Simulation summary

crystal, space group, system, method, remark, result, experimental value
Fe2MnN, "I4/mmm, tetragonal", -, r2SCAN, -, theoretical band gap 0.00 eV, -
TaFeMn2O6, "R3, rhombohedral", -, r²SCAN+U, -, volume 11.3 Å³/atom, -
PdF4, "Fdd2, orthorhombic", -, HSE06, -, theoretical band gap 2.98 eV, -
Dy3IrAl3Si2, P-62m, -, PBE, -, density 7.77 g/cm³; energy above competing phases -35 meV/atom; states at Fermi level 0.25 per eV per atom, -
AlTlSiTe4, "I222, orthorhombic", -, r²SCAN+rVV10, -, magnetic moment 0.00 μB/atom, -
Ag3AsCl6, "C2/m, monoclinic", -, r2SCAN, -, theoretical band gap 1.44 eV, -
K3N2O2(N3), P-1, -, r2SCAN, -, volume 17.1 Å³/atom, -
CuPuO2(OH)4·2H2O, "P1, triclinic", -, r²SCAN+rVV10, -, density 4.93 g/cm³; energy above competing phases 38 meV/atom; cohesive energy 4.11 eV/atom, -
CsRbMoO4, Pnma, -, HSE06, -, theoretical band gap 6.26 eV, -
NaCaAu2Si2, P-6m2, no spin, r2SCAN, -, volume 19.3 Å³/atom, -
P3N3Br4Cl4, "Cm, monoclinic", -, r²SCAN+D4, -, theoretical band gap 2.76 eV, -
Zr6SiSb2, P-62m, -, r2SCAN, -, mass that the first step takes up as H2 0.49 %, -
KYO2, R-3m, -, PBE, -, density 4.05 g/cm³; energy above competing phases -112 meV/atom; cohesive energy 5.58 eV/atom, -
AlGdSi, "I4_1md, tetragonal", -, r2SCAN, -, largest atomic moment 7.16 μB; magnetisation 0.00 T; size of the spin polarisation at Fermi level 0.0 %; lead of parallel spins over the best other order -31 meV per magnetic atom, -
covellite CuS, P63/mmc, -, the RPA on formation and cohesion (on PBEsol's orbitals), -, formation energy by the RPA -0.24 eV per atom; cohesive energy by the RPA 3.20 eV per atom, "formation enthalpy = -53 kJ/mol (hexagonal), cohesive energy = 3.473 eV per atom (298 K)"
AgKCl2, "R-3m, rhombohedral", -, r²SCAN+rVV10, -, formation energy -1.45 eV/atom, -
Cs2TeAt6, "Fm-3m, cubic", -, r²SCAN+rVV10, -, formation energy -0.79 eV/atom, -
NaMnSi2O6, C2/c, -, r²SCAN+U, -, density 3.59 g/cm³; energy above competing phases -15 meV/atom, density = 3.61 g/cm³ (namansilite (pyroxene))
Sc3Ni2Li3O8, "F222, orthorhombic", -, r²SCAN+U, -, formation energy -2.77 eV/atom, -
MgBa2As2O6, "R-3m, rhombohedral", -, DD-r²SCANH with spin-orbit coupling, -, excess of the least direct gap over the band gap by DD-r2SCANH 0.74 eV, -
NaRbO, "P4/nmm, tetragonal", -, r²SCAN+rVV10, -, shear modulus 20 GPa; Young's modulus 51 GPa, -
AgEuSb, "P6_3/mmc, hexagonal", -, r2SCAN, -, volume 27.1 Å³/atom, volume = 27.03 Å³/atom (diffraction)
Ag2CuMg3Pr3, "P-62m, hexagonal", -, PBE, -, shear modulus 14 GPa; Young's modulus 39 GPa, -
Tm2O2Se, "P-3m1, trigonal", -, r2SCAN, 4f moments left out, magnetic moment 0.00 μB/atom, -
Ho3Ta2B10, C2/m, -, PBE, -, energy above competing phases 20 meV/atom, -
TaTl3S4, "I-43m, cubic", "gap: HSE06, wavelength: 589, thickness: 500", r²SCAN+rVV10, -, theoretical Kane energy of the transition across the least direct gap 0.00 eV, -
NbTiC2, "R-3m, rhombohedral", (10-14) facet, r2SCAN, -, surface energy 1.61 J/m2, -
NiMnP, "F-43m, cubic", -, r2SCAN, -, density 5.96 g/cm³; energy above competing phases 157 meV/atom; cohesive energy 4.24 eV/atom; states at Fermi level 0.26 per eV per atom, -
Li2Mn4Se5, I-4, -, HSE06, -, theoretical band gap 3.26 eV, -
TaSrNa3O5, "P-1, triclinic", -, r2SCAN, -, volume 13.4 Å³/atom, -
MnOHF, "Pmn2_1, orthorhombic", -, r²SCAN+U, -, density 3.71 g/cm³; energy above competing phases -17 meV/atom, -
U2Ba2Rb2O9, "C2, monoclinic", -, r2SCAN, -, formation energy -3.08 eV/atom, -